Simulation summary

Task: estimate the DFT (r2SCAN) result for Pb_In (site 1 of 2) in triclinic ClCuIn2Se3 (P1, No. 1) (1 of 10 replaced).
Answer: lattice constant a 5.769 Å, lattice constant b 5.891 Å, lattice constant c 7.084 Å, mean distance from the doped site to its 4 nearest neighbours 2.851 Å and change in volume per atom 1.208 %

Q: What does DFT (r2SCAN) give for Hg_Al (3-fold site) in tetragonal Al5LaRh (P4/mmm, No. 123) (1 of 20 replaced)?
A: The lattice constant a is 4.380 Å, the lattice constant c is 7.152 Å, the mean distance from the doped site to its 3 nearest neighbours is 2.759 Å and the change in volume per atom is 1.479 %.

Q: What does DFT (r2SCAN) give for Pb_Cr (4-fold site) in cubic C6Cr23 (Fm-3m, No. 225) (1 of 23 replaced)?
A: The lattice constant a is 10.59 Å, the mean distance from the doped site to its 4 nearest neighbours is 2.708 Å and the change in volume per atom is 3.156 %.

Q: What does DFT (r2SCAN) give for P_As in Th3P4-type As4Pa3 (1 of 16 replaced)?
A: The lattice constant a is 8.546 Å, the mean distance from the doped site to its 9 nearest neighbours is 3.017 Å and the change in volume per atom is -0.571 %.

Task: estimate the r²SCAN+D3(BJ) result for 1T-NbS2 (P-3m1).
Answer: lattice constant a 3.370 Å and lattice constant c 5.883 Å
In the lab, NbS2 (P-3m1) shows a = 3.42, c = 5.938 Å (film, 293 K, synchrotron powder XRD).

Task: estimate the DFT (r2SCAN) result for AuIn2Sn2Sb (R-3m).
Answer: lattice constant a 5.426 Å, lattice constant c 18.16 Å, density 8.456 g/cm³, mean distance to the nearest neighbour 2.889 Å and shortest distance between two atoms 2.711 Å

Q: What does hybrid DFT (HSE06) give for S_O (site 3 of 8) in triclinic BiO4Ta (P-1, No. 2) (1 of 16 replaced)?
A: The lattice constant a is 5.696 Å, the lattice constant b is 7.897 Å, the lattice constant c is 7.743 Å, the mean distance from the doped site to its 2 nearest neighbours is 2.459 Å and the change in volume per atom is 4.054 %.

Task: estimate the DFT (PBEsol) result for Sc_Sr in cubic perovskite O3SiSr (1 of 8 replaced).
Answer: lattice constant a 3.655 Å, mean distance from the doped site to its 12 nearest neighbours 2.545 Å and change in volume per atom 0.235 %

Q: What does DFT (r2SCAN) give for As_Se in a sheet of GaSe (1 of 18 replaced)?
A: The lattice constant a is 3.785 Å, the height between the outermost atoms is 4.758 Å, the mean distance from the doped site to its 3 nearest neighbours is 2.405 Å and the change in area per atom is 0.866 %.

Q: What does DFT (r2SCAN) give for Sb_Al in tetragonal Al (I4/mmm, No. 139) (1 of 36 replaced)?
A: The lattice constant a is 2.846 Å, the lattice constant c is 4.012 Å, the mean distance from the doped site to its 12 nearest neighbours is 2.930 Å and the change in volume per atom is 2.097 %.

Task: estimate the DFT (r2SCAN) result for trigonal CaCu2Ge2Sc (P-3m1, No. 164).
Answer: lattice constant a 4.213 Å, lattice constant c 7.097 Å, density 5.439 g/cm³, mean distance to the nearest neighbour 2.618 Å and shortest distance between two atoms 2.438 Å

Q: What does DFT (r2SCAN) give for As substituting for Si in Ca2Pd3Si (R-3m) (1 in 4)?
A: The lattice constant a is 5.590 Å, the lattice constant c is 12.20 Å, the mean distance from the doped site to its 6 nearest neighbours is 2.708 Å and the change in volume per atom is 0.889 %.

Q: What does DFT (r2SCAN) give for Sn_In (site 1 of 4) in triclinic ordered In0.5Ga0.5P0.25As0.75 (P1, No. 1) (1 of 8 replaced)?
A: The lattice constant a is 4.138 Å, the lattice constant b is 7.221 Å, the lattice constant c is 13.64 Å, the mean distance from the doped site to its 4 nearest neighbours is 2.640 Å and the change in volume per atom is 1.042 %.

Q: What does DFT (r2SCAN) give for orthorhombic Cd3Se2Te (Imm2, No. 44)?
A: The lattice constant a is 4.441 Å, the lattice constant b is 13.32 Å and the lattice constant c is 6.260 Å.

Q: What does DFT (r2SCAN) give for cubic LaNi4Sc (F-43m, No. 216)?
A: The lattice constant a is 7.090 Å.

Task: estimate the DFT (r2SCAN) result for orthorhombic AgCu3Ru2 (Amm2, No. 38).
Answer: lattice constant a 4.453 Å, lattice constant b 2.514 Å, lattice constant c 14.35 Å, density 10.35 g/cm³, mean distance to the nearest neighbour 2.514 Å and shortest distance between two atoms 2.514 Å

Task: estimate the DFT (r2SCAN) result for tetragonal GePd9Zr2 (P4/mmm, No. 123).
Answer: lattice constant a 3.973 Å and lattice constant c 11.85 Å

Q: What does DFT (r2SCAN) give for Ge substituting for As (next to 4 Al) in GaAl3PAs3 (Amm2) (1 in 18)?
A: The lattice constant a is 3.979 Å, the lattice constant b is 7.976 Å, the lattice constant c is 11.23 Å, the mean distance from the doped site to its 4 nearest neighbours is 2.432 Å and the change in volume per atom is 0.232 %.

Task: estimate the DFT (r2SCAN) result for Au_Pd (6-fold site) in trigonal AlLuPd (P31m, No. 157) (1 of 9 replaced).
Answer: lattice constant a 6.944 Å, lattice constant c 4.093 Å, mean distance from the doped site to its 6 nearest neighbours 2.667 Å and change in volume per atom 0.483 %

Task: estimate the DFT (r2SCAN) result for In_Ag (10-fold site) in monoclinic Ag3Te2 (P2, No. 3) (1 of 18 replaced).
Answer: lattice constant a 4.408 Å, lattice constant b 6.599 Å, lattice constant c 4.442 Å, mean distance from the doped site to its 10 nearest neighbours 3.217 Å and change in volume per atom 2.976 %

Task: estimate the hybrid DFT (HSE06) result for Ga_In in orthorhombic InK3P2 (Ibam, No. 72) (x_Ga = 25%).
Answer: lattice constant a 7.725 Å, lattice constant b 14.33 Å, lattice constant c 6.776 Å, mean distance from the doped site to its 4 nearest neighbours 2.488 Å and change in volume per atom -1.686 %

Task: estimate the DFT (r2SCAN) result for Ir_Mo in D019 Co3Mo (1 of 6 replaced).
Answer: lattice constant a 5.062 Å, lattice constant c 4.106 Å, mean distance from the doped site to its 12 nearest neighbours 2.533 Å and change in volume per atom 0.407 %

Task: estimate the hybrid DFT (HSE06) result for monoclinic ordered Mg0.75Zn0.25O (Cm, No. 8).
Answer: lattice constant a 11.68 Å, lattice constant b 3.275 Å, lattice constant c 5.658 Å, density 3.548 g/cm³, mean distance to the nearest neighbour 1.969 Å and β of the conventional cell 119.0 °

Q: What does DFT (r2SCAN) give for trigonal AsGa5InSb5 (P3m1, No. 156)?
A: The lattice constant a is 4.337 Å and the lattice constant c is 21.26 Å.